How well do first-principles methods describe ZnMn3Nb2O9 (P3c1)?

Volume. Calculations give 11.54 Å³/atom with r2SCAN+U. Experiment gives 11.59 Å³/atom (diffraction).